Computed values

HSE06 gives AlGa2LaO6 [No. 148] a calculated lowest direct bandgap of 5.619 eV. HSE06 gives NbRu2Ti [No. 12] an average DOS within approximately ±0.4 eV of the Fermi level of 0.709 states/eV per atom. HSE06+D3(BJ) gives Al2Mg2Se5 [No. 164] a calculated band gap Eg of 2.23 eV. PBEsol predicts that L12 Pd3V (+2.4% biaxial strain in the (111) plane, other dimensions held) (remark: not the ground state) has a total magnetic moment per atom of 0.31 μB per atom. r2SCAN+SOC predicts that Au2RhZn3 [No. 123] has an average DOS within approximately ±0.4 eV of the Fermi level of 0.255 states/eV per atom. MACE-MPA-0 (machine-learned potential) gives Al4InP3Se3 [No. 25] a compression modulus of 52 GPa. r2SCAN gives Ag2KO4Rb [No. 38] (at 2.5 GPa) an average volume per atom of 17.8 Å³/atom. LDA gives Ru2SiW [No. 123] a C13 of 250.4 GPa, a C33 of 464.4 GPa, a C44 of 167.6 GPa, a νH of 0.293, a speed of sound (longitudinal, polycrystalline) of 6.401 km/s and a polycrystalline transverse sound velocity of 3.466 km/s. PBEsol predicts that As3B7P2Sb2 [No. 160] (+3.6% biaxial strain in the (11-20) plane, other dimensions held) (remark: doubtful: two programs disagree under PBEsol) has an E_strain of 37.41 meV per atom. r2SCAN predicts that AgLaSi2 [No. 63] has an average DOS within approximately ±0.2 eV of the Fermi level of 0.271 states/eV per atom. SevenNet-l3i5 (machine-learned potential) predicts that MoSiY [No. 129] (remark: without LO-TO splitting) has a top zone-centre optical mode of 306 cm-1. HSE06 predicts that CdHgMg2Te6Zn2 [No. 3] (+2.4% biaxial strain in the (001) plane, other dimensions held) (remark: without LO-TO splitting) has a top zone-centre optical mode of 248 cm-1. r2SCAN+D3(BJ) predicts that BiSSb3Te5 [No. 6] (-1.2% uniaxial strain along [001]) (remark: without LO-TO splitting) has a top zone-centre optical mode of 184 cm-1. HSE06 predicts that ILiMgSe [No. 160] has a calculated lowest direct bandgap of 3.981 eV and an orientationally averaged effective hole mass (harmonic average) of 0.662 m_e. PBEsol predicts that Al3NbO7 [No. 63] has an average volume per atom of 12.4 Å³/atom. MS0 gives AlGa5In2P8 [No. 156] an average volume per atom of 21.8 Å³/atom. MACE-MPA-0 (machine-learned potential) gives Ni5O16V4Zn [No. 12] a G_Hill of 60.07 GPa, a modulus of elasticity (Hill average) of 154.4 GPa, a highest Γ-point phonon frequency of the simulation cell of 853.5 cm-1, a mixing energy relative to Zn3V2O8 and Ni3V2O8 in the Cmce structure of 1.406 meV per atom, a νH of 0.285 and a speed of sound (longitudinal, polycrystalline) of 6.574 km/s. PBEsol predicts that AgBr6Cs2Lu [No. 225] (remark: without LO-TO splitting) has a top zone-centre optical mode of 187 cm-1. SevenNet-0 (machine-learned potential) gives Al2HfN2 [No. 166] (remark: doubtful: it includes the strain energy of another functional's geometry) a formation energy from the elements of -0.89 eV atom⁻¹. PBEsol predicts that BiOSe [No. 139] (remark: without LO-TO splitting) has a top zone-centre optical mode of 390 cm-1. vdW-DF2 predicts that AuCs2I [No. 166] has an average volume per atom of 56.6 Å³/atom. PET-OMat-S (machine-learned potential) gives In2N7Sc3Y2 [No. 160] (-3% biaxial strain in the (0001) plane) an average volume per atom of 12.3 Å³/atom. WC gives AgInSn2 [No. 123] an average DOS within approximately ±0.2 eV of the Fermi level of 0.394 states/eV per atom and an average electron speed at the Fermi level of 9.662 10⁵ m/s. PET-OMat-S (machine-learned potential) predicts that YAgGa2Al [I-4m2] has a lowest ω_opt(Γ) (< 0 if imaginary) of 68.69 cm-1. PBEsol predicts that Sc2NiAl [P4/mmm] has a formation energy from the elements of -0.49 eV atom⁻¹. PBEsol gives O6SeSnZn [No. 149] (on the lattice of CdSnSeO6) (remark: doubtful: two programs disagree under PBEsol) a directionally averaged long-wavelength refractive index of 2.285. PBEsol gives Al2GaN4Sc [No. 156] (+0.5% uniaxial strain along [0001]) an average volume per atom of 11.6 Å³/atom. PET-MAD-S 1.6 (machine-learned potential) gives SrHfIrAl [F-43m] (remark: without LO-TO splitting) a top zone-centre optical mode of 268 cm-1. r2SCAN predicts that Hf2NbO8Sn [No. 35] has a crystal density of 7.801 g/cm^3, an avg. NN distance rNN of 2.053 Å, a length of lattice vector a of 6.795 Å, a unit cell dimension b of 6.833 Å, a c-axis length of 6.388 Å and an average Nb-site bond length (6 nearest neighbors) of 2.045 Å. BEEF-vdW predicts that beta-Bi2O11Ti4 has an average volume per atom of 12.7 Å³/atom. Experimentally, it has a volume of 12.24 Å³/atom (diffraction). SevenNet-0 (machine-learned potential) gives Co7RhTa4 [No. 2] a compression modulus of 211 GPa. r2SCAN+D3(BJ) predicts that Bi4CaO8Sr [No. 8] (+2.4% biaxial strain in the (100) plane, other dimensions held) has an avg. NN distance rNN of 2.108 Å, a shortest O nearest-neighbour distance of 2.005 Å and a distance from O to its farthest first-shell neighbor of 2.297 Å.